First-principles data

Within GGA-PBEsol, triclinic CaAlGa3O7 (No. 1) (uniaxial [010] strain of -1%) (remark: without LO-TO splitting) is found to have a highest phonon wavenumber at q = 0 (without LO–TO splitting) of 852 cm-1.
VRh (P4/mmm) was studied in r²SCAN, where its atomic volume equals 13.4 Å^3/atom. In experiments on it, the volume is 13.58 Å³/atom (diffraction).
Within r²SCAN, orthorhombic Mg7CdO8 (No. 47) is found to have an enthalpy of formation of -2.77 eV atom⁻¹.
B2 ruthenium monoaluminide (No. 221) (uniaxial [111] strain of -1.5%) was studied in vdW-DF-cx, where its density of states within about 0.2 eV of the Fermi energy equals 0.774 states/eV per atom, its mean carrier speed at the Fermi energy equals 5.671 10⁵ m/s, its direction-averaged Drude plasma frequency equals 7.886 eV, its intraband plasma energy for polarisation parallel to the basal plane equals 7.857 eV, its bare c-axis plasma frequency ωp,c equals 7.943 eV and its mean ρ0 × λ over crystal directions equals 5.529 10⁻¹⁶ Ω m².
monoclinic Rb4HCl2Br (No. 10) (uniaxial [100] strain of +0.5%) was studied in r²SCAN, where its theoretical band gap equals 3.95 eV.
monoclinic LiC2S2 (No. 12) was studied in HSE, where its lowest ω_opt(Γ) (< 0 if imaginary) equals 52.36 cm-1.
Within LDA, orthorhombic Rb2Au2SeS3 (No. 38) is found to have an atomic volume of 25.4 Å^3/atom.
Within SevenNet-l3i5 (machine-learned potential), LiSr2NTe (P4/mmm) is found to have an elastic stiffness constant C44 of 32.53 GPa, a ν (Hill average) of 0.246, a longitudinal sound speed in the polycrystalline material of 4.411 km s⁻¹, an isotropic aggregate VS of 2.562 km s⁻¹ and a θD from the mean sound velocity of 292.3 K.